DFT results

crystal, symmetry, system, lab value, method, remark, result
ordered Sn₀.₅Si₀.₅O₂ (010), "Cmmm, #65", 6.5 Å film, -, r²SCAN, -, ionization potential 7.8 eV
Sn2GeSSe5, -, "In substituting for Sn (next to 2 S and 4 Se) in a sheet, 7.14% In", -, PBE, doubtful, work function 5.8 eV
InGa₂As₃, "P3m1, #156", "neutral antisite In on the Ga sublattice (In_Ga) (site 2 of 2), 24-atom cell, from the pure elements", -, PBE, doubtful, formation energy 0.2 eV
ordered W₀.₅Mo₀.₅Te₂, "Pmn2₁, #31", "2D slab, 1 layer", -, r2SCAN+SOC, -, density of states within about 0.2 eV of the Fermi level 0.158 states/eV per atom
ordered Zr₀.₅Ti₀.₅Si₂ (110), "F222, #22", 4.3 Å film, -, PBE, -, surface energy 1.7 J/m2
ordered In₀.₅Al₀.₅N (112̄0), "P3m1, #156", 8.2 Å film, -, PBEsol+D3, doubtful: it includes the strain energy of another functional's geometry, surface energy 1.9 J/m2
ordered MoS₁.₅Se₀.₅, "C2/m, #12", "2D slab, 2 layers", "MoS1.5Se0.5 (alloy, P63/mmc): optical gap = 1.79 eV (1 layer, photoluminescence)", LDA, -, calculated band gap 1.0 eV
TiWC, "P3m1, #156", -, -, r²SCAN, -, density of states within about 0.4 eV of the Fermi level 0.336 states/eV per atom
GeSi₂O₆, "C2, #5", "Al incorporated on the Si sublattice (Al_Si), 1 in 8", -, PBEsol, -, lattice constant a 8.686 Å; lattice constant b 4.968 Å; lattice constant c 5.513 Å; mean distance from the doped site to its 4 nearest neighbours 1.746 Å; change in volume per atom 1.862 %
TaSiC₂ (112̄0), "R3m, #160", 9.6 Å film, -, PBEsol, -, work function 4.1 eV
Sc₃CuS₃TeSe, "P6̄, #174", -, -, MACE-MPA-0 (machine-learned potential), -, shear modulus (Hill average) 4.69 GPa; Young's modulus (Hill average) 13.49 GPa; highest zone-centre vibration of the computed cell 348.4 cm⁻¹; energy of mixing from Sc3CuS3Se2 and Sc3CuS3Te2 in the P-62m structure -9.446 meV/atom; Poisson's ratio (Hill average) 0.439
InGa₂Al₃N₆, "P3m1, #156", "Cd incorporated on the Ga sublattice (Cd_Ga) (site 2 of 2), 1 in 6", -, SevenNet-l3i5 (machine-learned potential), -, substitution energy 3.2 eV
Sn₂GeGa₅, "P3m1, #156", "As incorporated on the Ga sublattice (As_Ga) (next to 7 Ga), 20% As", -, PBEsol, -, lattice constant a 3.962 Å; lattice constant c 14.10 Å; mean distance from the doped site to its 7 nearest neighbours 2.828 Å
IrCo₃Si₄, "R3, #146", "Pt incorporated on the Ir sublattice (Pt_Ir), 1 in 4", -, PBEsol, -, lattice constant a 6.344 Å; lattice constant c 7.811 Å; mean distance from the doped site to its 13 nearest neighbours 2.607 Å; change in volume per atom 0.290 %
Si₅C₃Ge₂ (100), "C2, #5", 3.8 Å film, -, PET-MAD-S 1.6 (machine-learned potential), "doubtful: the cells may differ in a second way, such as a distortion that only some of them made, so their differences needn't come from the stated change", surface energy 1.7 J/m2
FePd (iron palladium), "P6₃/mmc, #194", "(101̄0) facet, 4.6 Å film", -, PBEsol, -, surface energy 1.8 J/m2
IrSi₂ (111), "Fm3̄m, #225", 16.4 Å film, -, vdW-DF-C09, -, calculated band gap 0.0 eV
Al₅InSe₄S₂, -, 2D slab, -, r²SCAN, -, mean distance to the nearest neighbour 2.399 Å; height between the outermost atoms 5.004 Å; lattice constant a 3.740 Å; lattice constant b 19.46 Å; mean distance from In to its 4 nearest neighbours 2.572 Å; mean distance from Al to its 4 nearest neighbours 2.466 Å
Pt2Mo-type VNi2, Immm, "(001) surface, 14.8 Å film", -, PBEsol, doubtful: it includes the strain energy of another functional's geometry, surface energy 3.1 J/m2
In2GaAlSeS5, P1, -, -, PET-OMat-S (machine-learned potential), -, shear modulus (Hill average) 25.27 GPa; Young's modulus (Hill average) 68.03 GPa; highest zone-centre vibration of the computed cell 338.9 cm⁻¹; energy of mixing from In2GaAlSe6 and In2GaAlS6 in the R3 structure 6.081 meV/atom; Poisson's ratio (Hill average) 0.346; longitudinal speed of sound in a polycrystal 4.904 km/s
WSiC₂, "P3m1, #156", "B incorporated on the C sublattice (B_C) (next to 3 Si and 1 W), 1 in 18", -, PBEsol, -, density of states within about 0.4 eV of the Fermi level 0.268 states/eV per atom
Ga₃AsN₂ (110), "Cmc2₁, #36", 10.3 Å film, -, PET-OMat-S (machine-learned potential), -, surface energy 0.7 J/m2
AlCl₃ (aluminum chloride), "C2/m, #12", "2D slab, 2 layers", -, PBE+D3(BJ), -, calculated smallest direct gap 5.353 eV
AlIn3P4, P-43m, "neutral P interstitial, 32-atom cell", -, mBJ, -, net spin moment of the cell 1 μB; largest spin moment on one atom 0.281 μB